Computed values

formula & symmetry & system & functional & remark & CBM depth below vacuum [eV] & measured \\
\hline
BN & P6̄m2, No. 187 & sheet, 1 layer & SCAN & - & 0.84 & BN (cubic, F-43m): electron affinity = -0.3 eV \\
α-SnO & P4/nmm & sheet, 1 layer & LDA & - & 2.78 & SnO (P4/nmm): electron affinity = 3.8 eV (printed film about 4 nm thick, UPS) \\
BP & P6₃/mmc, No. 194 & sheet, 2 layers & HSE06 & - & 4.55 & - \\
alpha-Ga₂O₃ & R3̄c, No. 167 & (101̄1) face, 4.2 Å film & PBE+D3 & - & 4.82 & Ga2O3 (C2/m): electron affinity = 4 eV \\
GeS & R3m & (11-20) surface, 11.3 Å film & GGA-PBE & - & 4.07 & GeS (Pnma): electron affinity = 4.11 eV (photoemission ionisation energy minus band gap) \\
CdHgSTe & R3m & (11-20) surface, 4.5 Å film & HSE06+D3(BJ)-ATM & - & 3.71 & - \\
AgFO₃S & C2/m, No. 12 & sheet, 1 layer & LDA & - & 4.93 & - \\
Al₄As₂InP₃ & R3m, No. 160 & (112̄0) face, 6.0 Å film & LAK & - & 4.85 & - \\
GeSe₂ & Fdd2, No. 43 & (010) face, 22.1 Å film & r²SCAN & - & 4.65 & - \\
orthorhombic Bi₂Se₃ & Pnma, No. 62 & (100) face, 11.7 Å film & GGA-PBE & - & 4.37 & - \\
HfS₂Se₂Zr & Cm, No. 8 & sheet, 1 layer & r²SCAN & doubtful & 5.08 & - \\
Cd₂STe & R3m, No. 160 & (112̄0) face, 4.4 Å film & GGA-PBEsol & - & 3.73 & - \\
rutile SnO2 & P42/mnm & (001) surface, 9.7 Å film & GGA-PBE & - & 6.00 & SnO2 (P42/mnm): electron affinity = 4.3 eV \\
PtS & P42/mmc & (101) surface, 12.1 Å film & WC & - & 5.01 & - \\
KBiS2 & R-3m & (11-20) surface, 10.4 Å film & GGA-PBE & - & 3.15 & - \\
GeSiO4 & P21212 & (010) surface, 4.7 Å film & GGA-PBEsol & - & 4.28 & - \\